First-principles data

When Sr<sub>4</sub>Pd<sub>2</sub>Al<sub>3</sub> [C2/m] is calculated with r²SCAN, the energy of formation is -0.46 eV per atom.
We ran r²SCAN on CoTi<sub>3</sub>Se<sub>6</sub> [R-3] and found that its energy of formation is -1.16 eV per atom.
We ran r²SCAN on Ba<sub>3</sub>CaGa<sub>3</sub> [P6<sub>3</sub>/mmc] and found that its energy of formation is -0.41 eV per atom.
We ran r²SCAN on LuYO<sub>3</sub> [Pnma] and found that its energy of formation is -3.79 eV per atom.
We ran r2SCAN+rVV10 on C<sub>4</sub>H<sub>8</sub>N<sub>2</sub>O<sub>3</sub> [P2<sub>1</sub>] and found that its energy of formation is -0.57 eV per atom. As measured, it has a formation enthalpy of -789 kJ/mol (combustion calorimetry).
We ran r²SCAN on Sc<sub>3</sub>Zn<sub>4</sub>Si<sub>2</sub> [P-62m] and found that its energy of formation is -0.61 eV per atom.
We ran r²SCAN on Pd2Pt5Si3 [Cmc21] and found that its energy of formation is -0.65 eV per atom.
We ran r2SCAN+rVV10 on C<sub>11</sub>H<sub>5</sub>N<sub>3</sub>O<sub>4</sub> [P-1] and found that its energy of formation is -0.01 eV per atom.
When Mg<sub>2</sub>CrV<sub>3</sub>O<sub>11</sub> [P-1] is calculated with r2SCAN+U, the energy of formation is -2.57 eV per atom.
We ran r²SCAN on TbCuIn [P-62m] and found that its energy of formation is -0.51 eV per atom.
When Sc4Sb3As [Cmmm] is calculated with r²SCAN, the energy of formation is -1.21 eV per atom.
We ran r²SCAN on InBO3 [Pnma] and found that its energy of formation is -2.24 eV per atom.